Simulation summary

Crystal  Space group  Case  Method  Remark  Result  measured
orthorhombic BaEr<sub>2</sub>S<sub>4</sub>  Pnma, No. 62  -  r²SCAN  -  highest polar longitudinal optical phonon frequency 332 1/cm  -
rhombohedral TiVO<sub>3</sub>  R-3, No. 148  -  r²SCAN+U  -  cell volume per atom 10.5 A^3/atom  -
SnB2S4  Cccm  -  r²SCAN + SOC  -  intrinsic electrical conductivity in the a direction divided by the relaxation time at 900 K 0.00014 ×10¹⁸ per Ω m s; intrinsic b-axis conductivity per unit relaxation time (σ<sub>b</sub>/τ) at T = 900 K 4.8e-05 ×10¹⁸ per Ω m s; c-axis electrical conductivity per relaxation time σ/τ of the undoped material at 900 K 0.00024 ×10¹⁸ per Ω m s  -
monoclinic PdBr<sub>2</sub>  C2/c, No. 15  -  HSE06 + SOC  -  900 K intrinsic carrier concentration 2.5e+15 per cm³  -
tetragonal Nb<sub>5</sub>Ge<sub>3</sub>  -  temp. 300 K  r²SCAN  metallic, and in good metals electrons carry most of the heat; the lattice part leaves out scattering by electrons, so may be too high  Wiedemann–Franz electronic thermal conductivity at room temperature 21 W m⁻¹ K⁻¹; lattice thermal conductivity κ<sub>L</sub> 9.3 W m⁻¹ K⁻¹; lattice contribution to thermal conductivity in the isotopically pure limit 9.6 W m⁻¹ K⁻¹; lattice thermal conductivity of a polycrystal with 100 nm grains 6.4 W m⁻¹ K⁻¹; phonon thermal diffusivity 4.0 mm²/s; heat capacity at constant volume (C<sub>v</sub>) 2.32 MJ/(m³ K); mode-heat-capacity-weighted average anharmonic linewidth as a percentage of frequency 0.46  -
hexagonal ScAuSi  P-6m2, No. 187  -  r²SCAN  -  rate of change of the top mode's frequency with pressure 4.8 cm-1/GPa; mode Grüneisen parameter γ(ω<sub>max</sub>) 1.80; minimum mode Grüneisen parameter γ<sub>min</sub> (ω ≥ 50 cm-1) 1.48; K 120 GPa  -
tetragonal LiSr<sub>2</sub>CoN<sub>2</sub>  P4<sub>2</sub>/mnm, No. 136  -  r²SCAN  -  square root of the per-axis mean-square displacement (MSD) of Li at 0 K 0.091 Å; square root of the per-axis mean-square displacement (MSD) of Sr at 0 K 0.041 Å; square root of the per-axis mean-square displacement (MSD) of Co at 0 K 0.044 Å; square root of the per-axis mean-square displacement (MSD) of N at 0 K 0.062 Å  -
monoclinic CaV<sub>2</sub>O<sub>6</sub>  C2/m, No. 12  -  r²SCAN  -  average phonon frequency of the Ca atoms 206 1/cm; average phonon frequency of the V atoms 366 1/cm; average phonon frequency of the O atoms 442 1/cm  -
tetragonal K<sub>3</sub>PdH<sub>5</sub>  P4/mbm, No. 127  -  r²SCAN  -  √⟨u_c²⟩ of K at 298 K 0.171 Å; root mean square atomic displacement (K, ⊥ c, 298 K) 0.172 Å; √⟨u_c²⟩ of Pd at 298 K 0.126 Å; root mean square atomic displacement (Pd, ⊥ c, 298 K) 0.136 Å; √⟨u_c²⟩ of H at 298 K 0.207 Å; root mean square atomic displacement (H, ⊥ c, 298 K) 0.238 Å  -
orthorhombic Zn<sub>2</sub>PdO<sub>4</sub>  Imma, No. 74  -  r²SCAN  -  average phonon frequency of the Zn atoms 181 1/cm; average phonon frequency of the Pd atoms 267 1/cm; average phonon frequency of the O atoms 463 1/cm  -
Ba3SnP3  P21/c  electrons  r²SCAN + SOC  The undoped crystal's own electrons and holes change the coefficient by 10 μV/K or more up to 10¹⁸ per cm³ at 900 K, and the second set's often at heavier doping and lower temperature too. Those values hang on the gap, and on giving electrons and holes the same relaxation time. r2SCAN usually makes a gap too narrow. HSE06 gives these bands a gap of 1.37 eV  S (600 K, doping 1e+18 cm⁻³) -635 μV K⁻¹; S (600 K, doping 1e+19 cm⁻³) -437 μV K⁻¹; S (600 K, doping 1e+20 cm⁻³) -246 μV K⁻¹; S (600 K, doping 1e+21 cm⁻³) -88 μV K⁻¹  -
tetragonal La<sub>2</sub>ReO<sub>5</sub>  I4/m, No. 87  -  r²SCAN  -  average phonon frequency of the La atoms 132 1/cm; average phonon frequency of the Re atoms 200 1/cm; average phonon frequency of the O atoms 395 1/cm  -
cubic MnPd<sub>7</sub>  Fm-3m, No. 225  -  r²SCAN  -  scattering efficiency per unit path length and solid angle of the strongest Raman peak 0 ×10⁻⁹ per cm per sr; sum of the scattering efficiencies of all Raman lines 0 ×10⁻⁹ per cm per sr  -
orthorhombic V<sub>4</sub>Fe<sub>2</sub>Si<sub>5</sub>  Ibam, No. 72  temp. 300 K  r²SCAN  -  frequency at which the normalised accumulated lattice thermal conductivity reaches 50% 88 1/cm; frequency at which the normalised accumulated lattice thermal conductivity reaches 90% 238 1/cm  -
tetragonal AgBiMo<sub>2</sub>O<sub>8</sub>  I-4, No. 82  p-type transport  r²SCAN + SOC  The holes are so heavy that they may hop rather than move in bands, which the calculation assumes  S (900 K, doping 1e+18 cm⁻³) 862 μV K⁻¹; S (900 K, doping 1e+19 cm⁻³) 664 μV K⁻¹; S (900 K, doping 1e+20 cm⁻³) 465 μV K⁻¹; S (900 K, doping 1e+21 cm⁻³) 267 μV K⁻¹  -
gamma-InSe  -  -  r²SCAN+rVV10  -  rate of change of the top mode's frequency with pressure 4.7 cm-1/GPa; mode Grüneisen parameter γ(ω<sub>max</sub>) 0.52; minimum mode Grüneisen parameter γ<sub>min</sub> (ω ≥ 50 cm-1) 0.32; K 25 GPa  bulk modulus = 35 GPa (3-layer polytype, ultrasonic measurement)
cubic Cd<sub>2</sub>Sb<sub>2</sub>O<sub>7</sub>  Fd-3m, No. 227  -  r²SCAN  -  nearest-neighbour Sb–O distance 1.97 Å; nearest-neighbour Cd–O distance 2.23 Å  -
Al10Ge2O19  Cmc21  -  r²SCAN  -  mass-specific isochoric heat capacity at 298 K 0.695 J/(g K)  -
Gd7LuO12  I212121  -  r²SCAN  without LO-TO splitting  maximum zone-center phonon frequency (no LO-TO splitting) 576 1/cm  -
Be2(BO3)(OH)  Pbca  holes  HSE06 + SOC  -  S (600 K, doping 1e+18 cm⁻³) 719 μV K⁻¹; S (600 K, doping 1e+19 cm⁻³) 520 μV K⁻¹; S (600 K, doping 1e+20 cm⁻³) 323 μV K⁻¹; S (600 K, doping 1e+21 cm⁻³) 137 μV K⁻¹  -
orthorhombic CaYCuTeS<sub>2</sub>  Cmcm, No. 63  temp. 300 K  r²SCAN  -  lattice thermal conductivity along the a axis 3.9 W m⁻¹ K⁻¹; κ<sub>L</sub>,b 1.6 W m⁻¹ K⁻¹; lattice part of the thermal conductivity along c 3.2 W m⁻¹ K⁻¹  -
rhombohedral ZnGa<sub>4</sub>As<sub>4</sub>S  R3m, No. 160  temp. 600 K  r²SCAN  -  phonon frequency below which 50% of the heat is carried for a grain size of 100 nm 70 1/cm; phonon frequency below which 90% of the heat is carried for a grain size of 100 nm 136 1/cm  -
CaSn2O5  Cmcm  -  r²SCAN  -  highest polar longitudinal optical phonon frequency 748 1/cm  -
monoclinic Ba<sub>2</sub>Sr(BO<sub>3</sub>)<sub>2</sub>  C2/m, No. 12  -  r²SCAN  -  F<sub>vib</sub> including zero-point energy at 50 K 79 meV/atom; F<sub>vib</sub> including zero-point energy at 100 K 77 meV/atom; F<sub>vib</sub> including zero-point energy at 200 K 64 meV/atom; F<sub>vib</sub> including zero-point energy at 298 K 45 meV/atom; F<sub>vib</sub> including zero-point energy at 600 K -50 meV/atom; F<sub>vib</sub> including zero-point energy at 1000 K -227 meV/atom  -